Simulation summary

Crystal & Symmetry & System & Theory & Remark & Result & experiment \\
\hline
NaBa3N & P63/mmc & - & anisotropic Eliashberg theory in r²SCAN & - & superconducting transition temperature from anisotropic Eliashberg theory with the r2SCAN functional 0.0 K & - \\
MgCd(OH)4 & P-3m1 & - & r²SCAN+rVV10, averaged at 300 K & - & average hole effective mass 3.26 m0 & - \\
tetragonal Li$_{2}$MgSnTe$_{4}$ & I$\bar{4}$2m, #121 & - & r²SCAN & - & crystal density 4.23 g/cc; formation energy ΔE$_{cp}$ relative to the most competing phases -6 meV per atom; cohesive energy per atom 2.94 eV per atom & - \\
Ba2AcN2Cl & Cm & no spin & r²SCAN+rVV10 & - & crystal density 6.27 g/cc; cohesive energy per atom 4.75 eV per atom & - \\
monoclinic CuSnTaS$_{5}$ & P2$_{1}$/m, #11 & - & r²SCAN+rVV10 & - & magnetic moment 0.00 Bohr magnetons per atom & - \\
cubic PtSnS & P2$_{1}$3, #198 & - & r²SCAN+rVV10 & - & hole effective mass in the heaviest direction 0.38 m0; energy separation between the highest and second-highest valence bands at the VBM k-point 0.63 eV; smallest splitting between the lowest and next conduction bands near the conduction band minimum 0.07 eV; minimum splitting between the top two valence bands near the VBM 0.26 eV; abs(E$_{c}$↑ − E$_{c}$↓) 0.00 eV; energy separation between the VBM and the opposite-spin valence band edge 0.00 eV & - \\
hexagonal YbCd$_{2}$ & P6$_{3}$/mmc, #194 & - & phonons alone in r²SCAN, at 300 K & - & electron λ$_{mfp}$ (300 K, r2SCAN) 10.1 nm & - \\
cubic BiRhS & P2$_{1}$3, #198 & - & HSE & - & calculated E$_{g}$^dir 1.31 eV & - \\
monoclinic CaCr$_{2}$Se$_{4}$ & P2/m, #10 & - & r²SCAN & - & electron band mass 0.62 m0 & - \\
cubic Pd$_{6}$CdPb & Fm$\bar{3}$m, #225 & - & GGA-PBEsol & - & crystal density 12.46 g/cc; DOS(E$_{F}$) 0.90 per eV per atom & - \\
OsO2 & P42/mnm & - & GGA-PBEsol & - & temperature coefficient of the phonon-limited resistivity at 300 K 0.52 % per K & - \\
C11b NbSi2 & I4/mmm & - & r²SCAN+rVV10 & - & mean atomic volume 14.6 Å^3/atom & NbSi2 (P6222): volume = 14.60 Å³/atom (diffraction) \\
trigonal AgCd$_{2}$NbF$_{6}$ & P$\bar{3}$1m, #162 & - & r²SCAN, for the best-conducting or the mean polarisation & - & first plasmon energy E$_{p}$ (best-conducting or mean polarisation) 3.38 eV & - \\
cubic KBaTa$_{2}$O$_{6}$ & Fm$\bar{3}$m, #225 & - & r²SCAN, for the best-conducting or the mean polarisation & - & first plasmon energy E$_{p}$ (best-conducting or mean polarisation) 1.90 eV & - \\
2H-tungsten(IV) sulfide & P6$_{3}$/mmc, #194 & carriers: holes & a calculation of masses (PBEsol's bands fitted to HSE06's, with spin-orbit coupling) & - & HSE06 mean hole effective mass m$_{h}$* 0.62 m0; m$_{h}$* in the lightest direction (HSE06) 0.59 m0; largest principal hole effective mass (HSE06) 0.71 m0; m*$_{DOS}$,h (HSE06) 0.62 m0; assured m*$_{DOS}$,h (HSE06) 0.62 m0; valence-band N$_{v}$*K* at the HSE06 level 1 & WS2 (single layer, P63/mmc): hole mass = 0.39 m_e (monolayer, film, 300 K, parabolic fit of ARPES bands) \\
beta-divanadium pentoxide & P2$_{1}$/m, #11 & - & r²SCAN, of the electrons alone, at long wavelengths & - & refraction index 2.414; birefringence 0.660 & V2O5 (Pmmn): refractive index = 2.42 \\
trigonal La$_{2}$I & P$\bar{3}$m1, #164 & - & r²SCAN & the magnetic order is undecided & max. atomic moment 0.18 μ_B; net magnetization 0.08 T; absolute spin polarisation at the Fermi level 79 %; E(lowest non-FM order) − E(FM) 1 meV per magnetic atom & - \\
Ca4Hf5N8 & P-3m1 & - & r²SCAN+rVV10 & - & intermediate principal plasma energy normalized to the largest 1 & - \\
Tl3WO3F3 & R3 & - & r²SCAN & - & formation enthalpy -2.08 eV per atom & - \\
orthorhombic CsMoO$_{2}$(AsO$_{4}$) & Fddd, #70 & - & DD-r²SCANH with spin-orbit coupling & - & calculated energy band gap 5.75 eV & - \\
tetragonal MgAl$_{2}$Te$_{4}$ & I$\bar{4}$2m, #121 & - & r²SCAN, of the electrons alone, at long wavelengths & - & birefringence 0.073; refraction index 2.527 & - \\
orthorhombic Ca$_{5}$Zr$_{3}$F$_{22}$ & P2$_{1}$2$_{1}$2, #18 & - & HSE & - & calculated energy band gap 7.78 eV & - \\
trigonal ordered AgTe$_{1.25}$Se$_{0.75}$ & P$\bar{3}$m1, #164 & - & r²SCAN+rVV10 & - & crystal density 7.44 g/cc; formation energy ΔE$_{cp}$ relative to the most competing phases 68 meV per atom; cohesive energy per atom 2.77 eV per atom; DOS(E$_{F}$) 0.51 per eV per atom & - \\
orthorhombic Ca$_{3}$C$_{3}$Cl$_{2}$ & Cmcm, #63 & - & GW (G₀W₀@r²SCAN) & - & calculated energy band gap 2.75 eV & - \\
LuMn3B2 & P6/mmm & - & r²SCAN & - & formation enthalpy -0.35 eV per atom & - \\
SrClF & Pnma & - & r²SCAN & - & crystal density 4.03 g/cc; formation energy ΔE$_{cp}$ relative to the most competing phases 40 meV per atom; cohesive energy per atom 4.89 eV per atom & - \\
hexagonal KSr$_{2}$Cu$_{2}$I$_{2}$ & P$\bar{6}$m2, #187 & - & r²SCAN & - & formation enthalpy -0.94 eV per atom & - \\
tetragonal YRhSi$_{3}$ & I4mm, #107 & - & r²SCAN with the coupling to phonons & - & r2SCAN Sommerfeld coefficient 4.97 mJ/(mol K²) & - \\
orthorhombic MoPoTe & Pnma, #62 & - & r²SCAN & - & optical dielectric constant 15.55; lowest zone-centre optical mode frequency 14 1/cm; maximum zone-center phonon frequency with LO-TO splitting 278 1/cm & - \\
monoclinic NKN & Cm, #8 & - & G₀W₀@r²SCAN & - & minimum direct G0W0 band gap (r2SCAN starting point) 3.82 eV; offset of the smallest direct gap above the band gap in G0W0 starting from r2SCAN 0.32 eV & - \\
cubic Rh$_{2}$TiGa & Fm$\bar{3}$m, #225 & - & r²SCANh & - & formation enthalpy -1.03 eV per atom & - \\
tetragonal Sn(SO$_{4}$)I$_{2}$ & P4/nmm, #129 & - & r²SCAN+rVV10 & - & magnetic moment 0.00 Bohr magnetons per atom & - \\